Computed values

| Compound | Space group | Case | Theory | Remark | Result | experiment |
|---|---|---|---|---|---|---|
| BaAlGe | P63/mmc | neutral Ge-on-Al antisite, 48-atom cell | HSE06 | - | D(E) averaged from about 0.4 eV below to about 0.4 eV above E_F 0.386 states/eV per atom | - |
| CsLiI2 | Immm | - | r²SCAN | - | formation enthalpy -1.72 eV/atom | - |
| AlMg3Y3Zn2 | #189 | (10-10) facet, slab thickness = 19.7 Å | PBEsol | - | surface formation energy 1.32 J m⁻² | - |
| ordered Cd0.25Hg0.25Zn0.5Te | #38 | - | r²SCAN | - | lattice parameter a 4.467 Å; lattice parameter b 8.925 Å; lattice parameter c 12.77 Å | - |
| MgNi8Zr3 | #8 | neutral Mg-on-Ni antisite defect (site 4 of 4), relative to the pure elements, supercell of 36 atoms | TM | doubtful: it includes the strain energy of another functional's geometry | ΔE_f 1.30 eV | - |
| ordered Hf0.5Ti0.5NiGe2 | #99 | Ta incorporated on the Hf sublattice, 1 of 4 replaced | r2SCAN+SOC | - | D(E) averaged from about 0.4 eV below to about 0.4 eV above E_F 0.642 states/eV per atom | - |
| AgI3Pb | #36 | 2D sheet, 1-layer | HSE06+D3(BJ) | - | theoretical band gap 3.33 eV | - |
| TiPdNi2Ge2 | P4mm | Ga substituting for Ge (next to 4 Ni, 4 Pd and 1 Ti), 1 in 8 | PBEsol | - | substitutional energy 0.10 eV | - |
| β-Ga2O3 | #12 | Se incorporated on the Ga sublattice (6-fold site), 1 of 16 replaced | HSE06 | - | theoretical max. energy gap near E_F 3.295 eV; theoretical electronic gap between occupied and empty levels 0.000 eV | undoped Ga2O3 (beta, monoclinic, C2/m): band gap 4.6 eV (powder, 300 K, diffuse reflectance) |
| ordered In2Si0.5Ge0.5S5 | #1 | - | PET-OMat-S (machine-learned potential) | - | volume per atom 29.3 Å^3/atom | - |
| rock-salt CdS | Fm-3m | V substituting for Cd, 12.5% V | PBEsol+DMFT | - | largest lasting magnetic moment of any d shell in the paramagnetic regime 3.028 μ_B; largest instantaneous d-shell magnetic moment 3.135 μ_B | - |
| La6InSn2 | P-62m | (10-10) surface, 15.0 Å film | PBEsol | - | D(E) averaged from about 0.2 eV below to about 0.2 eV above E_F 1.540 states/eV per atom | - |
| Al4As7Ga3 | #146 | neutral As-on-Al antisite defect (site 2 of 2), relative to the pure elements, supercell of 28 atoms | PBEsol | - | ΔE_f 2.25 eV | - |
| AuCu2NiZn4 | #166 | - | LDA | - | D(E) averaged from about 0.4 eV below to about 0.4 eV above E_F 0.293 states/eV per atom | - |
| hexagonal BMg3N3 | - | Ti incorporated on the Mg sublattice (3-fold site), 1 of 24 replaced | B1WC | doubtful: the moment doesn't fit the electron count, so bands are partly filled on this k-mesh | theoretical max. energy gap near E_F 1.253 eV; theoretical electronic gap between occupied and empty levels 0.000 eV; total magnetic moment per cell 1 μ_B; maximum site-projected spin moment 0.782 μ_B | - |
| AgNiO2 | - | (100) film, about 10 Å thick (on the ordered crystal's own axes), with Se for the outermost O | HISS | doubtful: this k-mesh is coarse for a metal | work function Φ 4.97 eV | - |